Crystal, Symmetry, Case, Method, Remark, Highest Γ-point phonon frequency [1/cm], experiment
Rh3Co3Al2, P-6m2, -, SevenNet-l3i5 (machine-learned potential), without LO-TO splitting, 310, -
SrTiO2Se, "Pmm2, orthorhombic", at 2.5 GPa, PET-OMat-S (machine-learned potential), without LO-TO splitting, 758, -
hafnium tungsten nitride (HfWN2), "P-6, hexagonal", -, PET-OMat-S (machine-learned potential), without LO-TO splitting, 678, -
Sr2AsF, P4/mmm, -3% biaxial strain in the (001) plane, SevenNet-l3i5 (machine-learned potential), without LO-TO splitting, 264, -
In2GaSbAs2, "Imm2, orthorhombic", -, GGA-PBEsol, without LO-TO splitting, 245, -
Ti-Al compound Ti3Al, "P6_3/mmc, hexagonal", +1.2% shear strain between [0001] and [1-100], PET-MAD-S 1.6 (machine-learned potential), without LO-TO splitting, 307, -
chalcopyrite AgInS2, "I-42d, tetragonal", -2% biaxial strain in the (110) plane, GGA-PBEsol, without LO-TO splitting, 320, -
Te2MoO9, P4/mmm, -, PET-MAD-S 1.6 (machine-learned potential), without LO-TO splitting, 930, -
Cu3Au-type NbIr3, -, -, PET-OMat-S (machine-learned potential), without LO-TO splitting, 160, -
Fe-Pt-Pd-Ni compound Fe4PtPdNi2, "Pmm2, orthorhombic", -, PET-OMat-S (machine-learned potential), without LO-TO splitting, 256, -
ordered In0.75Ga0.25As, "Cm, monoclinic", -, GGA-PBEsol, without LO-TO splitting, 244, -
cubic Ag2O, Pn-3m, -, GGA-PBE, without LO-TO splitting, 514, "highest zone-centre phonon = 540 cm⁻¹ (powder, 300 K, far-infrared absorption)"
4H-GeC, "P6_3mc, hexagonal", +2% biaxial strain in the (0001) plane, r²SCAN, without LO-TO splitting, 769, -
In3PAs2, "Pmm2, orthorhombic", -2% biaxial strain in the (001) plane, MACE-MPA-0 (machine-learned potential), without LO-TO splitting, 314, -
Ni-Sn compound Ni2Sn, "P6_3/mmc, hexagonal", -, LDA, without LO-TO splitting, 269, -
ordered Ta0.5Nb0.5Te4, "P422, tetragonal", -, PET-MAD-S 1.6 (machine-learned potential), without LO-TO splitting, 201, -
δ′-NbN, -, -, optB88-vdW, without LO-TO splitting, 585, -
Co-Pd compound Co2Pd, "P-3m1, trigonal", "-3% biaxial strain in the (0001) plane, other dimensions held", GGA-PBEsol, without LO-TO splitting, 320, -
PdTe2, Pa-3, at 1 GPa, MACE-MPA-0 (machine-learned potential), without LO-TO splitting, 142, -
BaPb2P2, P-3m1, -, r²SCAN, without LO-TO splitting, 277, -
LaRuSi, P4/nmm, -, GGA-PBEsol, without LO-TO splitting, 360, -
ordered HgS0.5Se0.5, "P3m1, trigonal", +2.4% biaxial strain in the (0001) plane, Stillinger-Weber (force field), without LO-TO splitting, 330, -
ordered CsAgSi0.5Ge0.5O3, "C2, monoclinic", -, MACE-MPA-0+D3(BJ) (machine-learned potential), without LO-TO splitting, 958, -
manganese boride (MnB2), "P6/mmm, hexagonal", "-3.6% biaxial strain in the (11-20) plane, other dimensions held", GGA-PBE, not the ground state; without LO-TO splitting, 982, -